Calculated properties

NaOsO3 [Pnma]
functional: SCAN
Os spin moment: 1.03 Bohr magnetons
measured: ordered moment 1 μB (perovskite, for Os)

KOs2O6 [Fd-3m]
functional: r2SCAN
Os spin moment: 0.70 Bohr magnetons

ScOs2 [P63/mmc]
functional: r2SCAN
Os spin moment: 0.00 Bohr magnetons

C14 YOs<sub>2</sub> [#194]
functional: BLYP
Os spin moment: 0.00 Bohr magnetons

rutile-type OsO<sub>2</sub>
functional: vdW-DF-cx
Os spin moment: 0.00 Bohr magnetons

RbOs2O6 [Fd-3m]
functional: vdW-DF-cx
Os spin moment: 0.00 Bohr magnetons

LaOs<sub>2</sub> [#194]
functional: BLYP
Os spin moment: 0.00 Bohr magnetons

β-pyrochlore CsOs<sub>2</sub>O<sub>6</sub>
functional: r2SCAN
Os spin moment: 0.65 Bohr magnetons